Computed values

- CSe2 (space group P42/mnm), at 1 GPa: HSE06+D3 (remark: doubtful) electron effective mass 0.84 electron masses
- RbPbAs (space group P63mc): PET-MAD-S 1.6+D3(BJ) (machine-learned potential) formation energy -0.48 eV per atom
- BaVF6 (space group R-3): DFT (LDA) largest spin moment on one atom 0.917 μB
- nickeline (NiAs) (space group P63/mmc), +2.25% biaxial strain in the (0001) plane, other dimensions held: r²SCAN+SOC density of states within about 0.2 eV of the Fermi level 0.567 states/eV per atom, mean Fermi velocity 5.501 10⁵ m/s
- Sr2CoAl (space group R3m), on the lattice of Sr2PdAl: DFT-HSE06 density of states within about 0.2 eV of the Fermi level 0.733 states/eV per atom, mean Fermi velocity 4.270 10⁵ m/s
- GaB2Sb3 (space group Imm2): TASK theoretical smallest direct gap 1.019 eV
- CaNiSi2 (space group R-3m): DFT-HSE06 (remark: without LO-TO splitting) highest zone-center phonon 341 cm⁻¹
- AgHgInTe3 (space group Cm): DFT-r2SCAN formation energy -0.31 eV per atom
- In3GaPAs3 (space group P3m1), -1.5% biaxial strain in the (0001) plane: MACE-MPA-0+D3(BJ) (machine-learned potential) energy relative to the unstrained cell 4.836 meV/atom, mean in-plane stress, positive in tension -1.987 GPa
- rocksalt AgCl: vdW-DF2 shear modulus (Hill average) 9.54 GPa, Young's modulus (Hill average) 26.88 GPa, elastic constant C11 71.36 GPa, elastic constant C12 37.40 GPa, elastic constant C44 6.36 GPa; vs lab value: shear modulus 7.1 GPa, Young's modulus 20 GPa, C11 60.1 GPa (single crystal, 293 K, ultrasonic), C12 39.08 GPa (single crystal, 20 K, ultrasonic), C44 6.25 GPa (single crystal, 293 K, ultrasonic)
- RbCdCl2Br (space group P4/mmm), +2% uniaxial strain along [001]: DFT-r2SCAN energy relative to the unstrained cell 1.535 meV/atom, uniaxial stress, positive in tension 0.926 GPa
- InSnO3 (space group P-31m), -2.4% biaxial strain in the (0001) plane, other dimensions held: HSE12 theoretical band gap 2.98 eV